Calculated properties

crystal & symmetry & experiment & functional & average volume per atom [Å³/atom] \\
\hline
Th2O2Te3 & P4mm, No. 99 & - & PBEsol & 25.1 \\
KAsP2O8 & C2/m, No. 12 & - & r2SCAN & 13.0 \\
Al2BP3O12 & C2, No. 5 & - & r2SCAN & 15.3 \\
Na2TiO3 & Fddd, No. 70 & - & r2SCAN+rVV10 & 10.6 \\
Nb3Mo3SnSi & R3 & - & r2SCAN+rVV10 & 16.4 \\
K3Pd2H3 & R-3m, No. 166 & - & r2SCAN & 19.6 \\
InGa3AsP3 & Pmm2, No. 25 & - & HSE06 & 22.2 \\
Na3MoO4Cl & P4/nmm, No. 129 & volume 16.66 Å³/atom (296 K, diffraction) & r2SCAN & 16.4 \\
AgSnF7 & Cm, No. 8 & - & r2SCAN & 15.6 \\
LiSi8 & P-43m, No. 215 & - & r2SCAN & 18.4 \\
Hg3I & Cmmm, No. 65 & - & r2SCAN+rVV10 & 30.9 \\
MgMo2CH4 & P-3m1, No. 164 & - & r2SCAN & 8.2 \\